MnFeTe2 [P-4m2]; DFT (r2SCAN); Curie Weiss temperature: -1340 K
Pd3Bi2Se2 [C2/m]; DFT (r2SCAN); states at the Fermi level: 0.28 per eV per atom
MnAu6Zn2 [C2/m]; DFT (r2SCAN); formation energy: -0.16 eV/atom
tetragonal Ba2AgGa4Sn3 [P-4m2, No. 115]; DFT (r2SCAN); interband ε2 (3 eV): 17; interband ε2 (5 eV): 5.7
Ca2RuO4 [I4/mmm]; DFT (r2SCAN); volume: 12.6 Å³/atom; vs experimental value: Ca2RuO4 (Pbca): volume 12.69 Å³/atom (diffraction)
monoclinic PbCd2MnCl8 [P2/m, No. 10]; r2SCAN+U+rVV10; net magnetic moment: 0.00 μB/atom
GdHIF [R-3m]; r2SCAN+rVV10; electron density of states mass: 44 m_e; effective density of conduction states at 300 K: 7.3e+21 per cm³; distance to the next conduction band of its spin: 0.00 eV; hole mass: 1.6 m_e; hole density of states mass: 3.1 m_e; effective density of valence states at 300 K: 1.4e+20 per cm³
orthorhombic Pd6PtCu5 [Cmmm, No. 65]; DFT (r2SCAN); resistivity times mean free path along worst axis: 13.0 ×10⁻¹⁶ Ω m²